{"formula": "AgYTe2", "sg": "P212121", "xc": "PET-OMat-S (machine-learned potential)", "enthalpy of formation [eV atom⁻¹]": -0.93}
{"formula": "Al2VTi2", "sg": "Amm2", "xc": "MS-PBEl", "average DOS within approximately ±0.2 eV of the Fermi level [states/eV per atom]": 0.825}
{"formula": "Ag2HgGeS2Se2", "sg": "Fmm2", "xc": "HSE06 hybrid DFT", "computed minimum direct band gap [eV]": 0.858}
{"formula": "S", "sg": "C2/m", "observed": "S (Fddd): volume 25.78 Å³/atom (diffraction)", "xc": "rVV10", "average volume per atom [Å³ per atom]": 24.0}